Simulation summary

| formula | symmetry | system | functional | remark | result | experiment |
|---|---|---|---|---|---|---|
| zinc metastannate | #155 | - | SevenNet-l3i5 (machine-learned potential) | - | compression modulus 151 GPa | - |
| scandium tin tantalum oxide ScSn2TaO6 | #123 | - | PBEsol | - | calculated band gap 1.46 eV | - |
| scandium aluminum nitride ScAl3N4 | #160 | biaxially strained by -0.75% in the (11-20) plane | AK13 | doubtful | mh* (harmonic average over directions) 1.252 m₀ | - |
| yttrium aluminum chloride YAlCl6 | #5 | biaxially strained by +1% in the (001) plane | rev-vdW-DF2 | - | elastic strain energy 0.572 meV per atom; mean in-plane normal stress in the tension-positive convention 0.586 GPa | - |
| InAlHgSe2Te2 | #5 | - | r2SCAN | - | electron effective mass m* 0.16 m₀ | - |
| Ge3Si4C3 | #160 | using the Sn3Si4C3 cell parameters | revTPSS | doubtful | density of states within about 0.2 eV of the Fermi energy 0.109 states/eV per atom | - |
| potassium tetratitanate | #12 | at 16 GPa | PBEsol | - | calculated band gap 3.14 eV | K2Ti4O9 (C2/m) at ambient pressure: band gap = 3.54 eV (optical absorption edge) |
| lithium bismuth antimonide Li9BiSb2 | #71 | biaxially strained by +0.75% in the (001) plane | r2SCAN | doubtful | electron effective mass m* 0.35 m₀ | - |
| Rb2GeBr2I2 | #139 | - | r2SCAN | - | atomic volume 39.6 A^3/atom | - |
| GeP | Cmc21 | - | rev-vdW-DF2 | - | mh* (harmonic average over directions) 0.419 m₀ | - |
| Y-Co-Ni compound Y3Co7Ni2 | #166 | - | SevenNet-0 (machine-learned potential) | - | lowest optical-branch frequency at the BZ center (negative for an imaginary mode) 78.27 cm-1 | - |
| Li-Mg-Ir-Sn compound LiMgIr4Sn4 | #25 | +1.5% (001) biaxial strain, out-of-plane dimension fixed | r2SCAN | doubtful | elastic strain energy 7.267 meV per atom | - |
| niobium molybdenum chromium carbide NbMoCr2C2 | #6 | - | HSE03 | - | density of states within about 0.2 eV of the Fermi energy 0.594 states/eV per atom | - |
| manganese silicon nitride | #194 | using the MnCN2 cell parameters | PBEsol | doubtful | near-EF spin polarization -28.84 % | - |
| Ni6SiGe | #166 | ε_[0001] = +1%, uniaxial | PBEsol | - | calculated band gap 0.00 eV | - |
| anhydrous phase B (Mg14Si5O24) | - | biaxially strained by -1% in the (001) plane | r2SCAN | - | atomic volume 9.6 A^3/atom | unstrained Mg14Si5O24 (Pbam): volume = 9.72 Å³/atom (diffraction) |